Computed values

C15 Co2Ta | MACE-MPA-0 (machine-learned potential) | average volume per atom 13 Å3/atom [experiment: volume = 12.59 Å³/atom (diffraction)]
manganese(II) oxide (P4_2/mmc, #131) | PBE (remark: not the ground state) | net spin moment 1.7 μ_B/atom